Simulation summary

* CaGa2Ge (P4/mmm): PET-MAD-S 1.6 (machine-learned potential) mean atomic volume 19.8 Å^3/atom
* GaSe (Cm): rVV10 mean atomic volume 25.6 Å^3/atom; vs experimental value: GaSe (P63/mmc): volume = 24.13 Å³/atom (diffraction)
* TiV (P4/nmm): DFT (r2SCAN) mean atomic volume 15.3 Å^3/atom
* AlIn3S4 (Pm): DFT (PBEsol) mean atomic volume 22.4 Å^3/atom
* PbFe2SnO6 (Pmn21): DFT (PBEsol) (remark: not the ground state) mean atomic volume 11.1 Å^3/atom
* GeBiTe3 (P21/m): DFT-LDA mean atomic volume 29.3 Å^3/atom
* Fe3Pd2Ni2 (P-1): MACE-MPA-0 (machine-learned potential) mean atomic volume 12.9 Å^3/atom
* TaPtS2Se2 (Cm): r²SCAN+D3(BJ) mean atomic volume 20.7 Å^3/atom
* potassium sodium niobate (KNaNb2O6) (P4/mmm): DFT (PBEsol) mean atomic volume 12.5 Å^3/atom
* K3Sb2 (C2/c): DFT (PBEsol) mean atomic volume 37.9 Å^3/atom
* Rh2MoWO10 (Pmm2): DFT (PBEsol) (remark: doubtful) mean atomic volume 11.2 Å^3/atom
* Si5Ge3N16 (P-1): PET-OMat-S (machine-learned potential) mean atomic volume 8.0 Å^3/atom